DFT results

ordered ScGa0.5Al0.5O3 [No. 187] (+0.8% uniaxial deformation along [0001]) was studied in PBEsol, where its volume equals 11 Å3/atom. Within PBE, fcc calcium [No. 225] (under an applied pressure of 2 GPa) is found to have a volume of 38 Å3/atom. In experiments on Ca (Fm-3m) at ambient pressure, the volume is 43.34 Å³/atom (diffraction). ordered PtS0.5Se1.5 [No. 8] was studied in TPSS, where its near-Fermi-level density of states (DOS, window half-width ≈ 0.2 eV) equals 0.183 states/eV per atom. Within MEAM (force field), the Co-Ni-Al compound Co2Ni5Al7 [No. 10] is found to have a Hill-averaged shear modulus GH of 86.89 GPa and a VRH Young's modulus of 220.2 GPa. Within MACE-MPA-0 (machine-learned potential), Cs2PdI6 (cesium palladium iodide) [No. 139] ((001) in-plane biaxial strain of -1%) is found to have a lowest optical phonon frequency at Γ (imaginary shown as negative) of -27.72 cm^-1. Within PBEsol, W2SeS6O3 [No. 65] is found to have a volume of 21 Å3/atom. Within MACE-MPA-0 (machine-learned potential), In5Al3N8 [P3m1] is found to have a volume of 14 Å3/atom. Within PBE, AlSc2N3 (aluminum scandium nitride) [No. 12] (C2/m site ordering, fraction of unlike pairs = 44%) is found to have a ΔHf of -1.6 eV/atom.